Simulation summary

| Crystal | Symmetry | Case | Theory | Electron affinity [eV] | lab value |
|---|---|---|---|---|---|
| (11-20)-oriented rhombohedral YScAl2N4 surface | R-3m | 4.7 Å thin film | PBE | 3.06 | - |
| (110)-oriented chalcopyrite copper gallium selenide surface | - | 4.0 Å thin film | LDA | 3.92 | CuGaSe2 (I-42d): electron affinity 4 eV |
| molybdenum diselenide (MoSe2) | - | two-dimensional (2D) nanosheet | r2SCAN+rVV10 | 4.02 | - |
| tungstenite (tungsten disulphide) | P63/mmc | two-dimensional (2D) nanosheet, 5 layers thick | r2SCAN | 4.10 | WS2 (R3m): electron affinity 3.62 eV (film, 1 layer, inverse photoemission with UPS) |
| (010)-oriented orthorhombic ordered In0.2Ga0.4Al0.4As surface | Imm2 | 4.0 Å thin film | LDA | 4.06 | - |
| monoclinic SnPtS4 | P2/m | two-dimensional (2D) nanosheet, thickness 1 layer | HSE06@PBE | 4.63 | - |
| orthorhombic indium(I) iodide (InI) | Cmcm | two-dimensional (2D) nanosheet, thickness 1 layer | PBEsol | 2.74 | - |
| monoclinic Bi3SbTe6 | Cm | two-dimensional (2D) nanosheet, thickness 1 layer | HSE06 | 4.23 | - |
| (100)-oriented orthorhombic LiC surface | Immm | 5.4 Å thin film | LAK | 2.39 | - |
| trigonal lanthanum lutetium oxide (LaLuO3) | P3m1 | (11-20) surface, 3.8 Å thin film | HSE06@PBE | 1.36 | - |
| tetragonal zinc(II) sulfide (ZnS) | P42/mnm | (001) surface, 3.8 Å thin film | PBE+D3(BJ) | 3.19 | ZnS (phase not stated): electron affinity 3.9 eV (300 K) |
| (11-20)-oriented trigonal CdHgZnSe3 surface | P3m1 | 4.2 Å thin film | PW91 | 3.93 | - |